{"formula": "hexagonal Mn5Si3", "xc": "GGA-PBE", "volume [Å³ per atom]": 11.5, "observed": "volume = 12.44 Å³/atom (diffraction)"}
{"formula": "Fe2P-type Pt2Ge", "sg": "P-62m", "xc": "r2SCAN0", "cell length a [Å]": 6.649, "length of lattice vector c [Å]": 3.547, "observed": "a = 6.67, c = 3.52 Å (C22)"}
{"formula": "AgPd(IO3)3", "sg": "P-1", "xc": "revTPSS", "remark": "it relaxed far from the starting structure", "volume [Å³ per atom]": 16.5, "observed": "volume = 15.61 Å³/atom (173 K, diffraction)"}
{"formula": "NaInTe2", "sg": "I4/mcm", "xc": "rVV10", "volume [Å³ per atom]": 32.1, "observed": "volume = 31.53 Å³/atom (diffraction)"}
{"formula": "gallium(III) fluoride (GaF3)", "sg": "R-3c", "case": "single point on the r2SCAN geometry", "xc": "G₀W₀@r2SCAN, plus r2SCAN's shift by spin-orbit coupling", "calculated minimum direct band gap [eV]": 10.22, "observed": "band gap = 9.6 eV (rhombohedral)"}
{"formula": "L12 scandium trialuminide", "xc": "r2SCAN+D4", "G_iso [GPa]": 82.3, "polycrystalline elastic modulus E [GPa]": 192, "isotropic Poisson's ratio": 0.168, "C11 [GPa]": 202, "C12 [GPa]": 43.5, "C13 [GPa]": 43.5, "observed": "shear modulus = 68 GPa, Young's modulus = 164.2 GPa (polycrystal, ultrasonic pulse echo), Poisson's ratio = 0.22 (L1_2, 298 K)"}
{"formula": "alpha-gadolinium dicarbide", "xc": "GGA-PBE", "volume [Å³ per atom]": 14.6}
{"formula": "Ti2AlC MAX phase", "sg": "P6_3/mmc", "xc": "OFR2", "remark": "without LO-TO splitting", "highest Γ-point phonon frequency [cm^-1]": 650}
{"formula": "Pt2Al3", "sg": "P-3m1", "xc": "r2SCAN, corrected for spin-orbit coupling", "formation energy [eV/atom]": -1.06, "observed": "formation enthalpy = -475 kJ/mol, or -0.9846 eV/atom (quoted from the de Boer and Pretorius compilations)"}
{"formula": "bcc wolfram", "xc": "r2SCAN, Reuss's bound at 300 K", "bulk modulus K [GPa]": 315, "observed": "bulk modulus = 311 GPa (293 K)"}
{"formula": "CeMoO4Cl", "sg": "Pc", "xc": "vdW-DF3-opt2", "remark": "in its own antiferromagnetic order", "magnetization M [μB/atom]": 0.00}
{"formula": "α-Bi2O2(SeO3)", "xc": "r2SCANh", "calculated band gap [eV]": 4.16}
{"formula": "sillenite-type Bi12TiO20", "xc": "r2SCAN0", "volume [Å³ per atom]": 15.9, "observed": "volume = 16.09 Å³/atom (293 K, diffraction)"}
{"formula": "Sr2SnSe5", "sg": "P2_12_12", "case": "cell and ions relaxed in r2SCAN+rVV10", "xc": "G₀W₀@HSE06", "calculated minimum direct band gap [eV]": 2.26}
{"formula": "TiAu2", "sg": "I4/mmm", "xc": "HSE06+D3", "volume [Å³ per atom]": 16.1, "observed": "volume = 16.74 Å³/atom (diffraction)"}
{"formula": "bcc elemental lithium", "xc": "BLYP", "bulk modulus K [GPa]": 14, "observed": "bulk modulus = 12.4 GPa (from measured elastic constants)"}